First-principles data

Formula	Space group	Case	Theory	Remark	Ionization potential (IP) [eV]	experiment
Mg2SnS3	P-3m1	(10-10) surface, 16.4 Å film	HSE06@PBE	-	4.39	-
orthorhombic HfGeO₄	Cmmm, No. 65	(100) face, 6.5 Å thick film	HSE06@PBE	-	9.31	-
monoclinic BiSb₃Se₂Te₄	Cm, No. 8	2D sheet, 1-layer-thick film	PBE+D3(BJ)	-	4.97	-
Cu₂WP₂Cl₂	-	2D sheet	r2SCAN+rVV10	doubtful	4.64	-
InNbO4	P2/c	(001) surface, 5.1 Å film	DFT-PBEsol	-	6.95	-
2H-SiC	P6₃mc, No. 186	(101̄0) face, hydrogen-terminated film, 10.7 Å thick	DFT-r2SCAN	-	5.14	-
orthorhombic InCl	Cmcm, No. 63	(100) face, 8.6 Å thick film	rSCAN	-	5.36	-
monoclinic Cu₂SnS₃	-	(010) face, 11.4 Å thick film	DFT-PBE	-	4.86	Cu2SnS3 (Cc): ionisation energy 5.18 eV (powder, photoemission yield spectroscopy)
3R-GaSe	-	2D sheet, 1-layer-thick film	vdW-DF-cx	-	5.72	GaSe (phase not stated): ionisation energy 5.4 eV
BN	F-43m	(110) surface, 6.4 Å film	HSEsol	-	7.50	-
tetragonal Au₄NI	I4̄m2, No. 119	(100) face, 3.6 Å thick film	DFT-r2SCAN	-	4.50	-
tetragonal YScN₂	P4/mmm, No. 123	(110) face, 16.5 Å thick film	DFT-PBE	-	3.22	-
stishovite (SiO₂)	-	(110) face, 14.8 Å thick film	HSE06@PBE	-	9.27	SiO2 (amorphous): ionisation energy 9.4 eV
orthorhombic GeSe	-	2D sheet, layer count 2	SCAN	-	4.69	GeSe (orthorhombic (GeS-type, Pnma)): ionisation energy 5.47 eV (photoemission)
trigonal ordered Ga₀.₅Al₀.₅N	P3m1, No. 156	(112̄0) face, 6.3 Å thick film	HSE06@PBE	-	6.75	-
Sb4S3Se3	P2/m	sheet, 3 layers	DFT (LDA)	-	5.30	-
A7 Sb	-	(0001) face, 3.7 Å thick film	DFT (LDA)	-	5.16	-
MoSSe	Cm	sheet, 2 layers	rev-vdW-DF2	doubtful	5.51	-
YSc4N5	I4/m	(110) surface, 5.1 Å film	DFT-PBE	-	3.90	-
Au2S3	Fdd2	(010) surface, 10.8 Å film	HSE06@PBE	doubtful: the step to a band edge, which was taken from another method's bands, may not hold here	5.77	-
rhombohedral GeSb₂Se₂Te₂	R3m, No. 160	2D sheet, 1-layer-thick film	rev-vdW-DF2	doubtful	5.26	-
monoclinic GeSi₂N₄	P2₁/m, No. 11	(010) face, 7.5 Å thick film	DFT-PBEsol	-	5.76	-
rhombohedral InGa₂AlSb₄	R3m, No. 160	(112̄0) face, 11.0 Å thick film	DFT-PBEsol	-	4.61	-
chalcopyrite CuInSe₂	I4̄2d, No. 122	(110) face, 4.1 Å thick film	PBE+D3(BJ)	-	5.04	CuInSe2 (I-42d): ionisation energy 5.65 eV (single crystal, (011) face, photoelectron spectroscopy)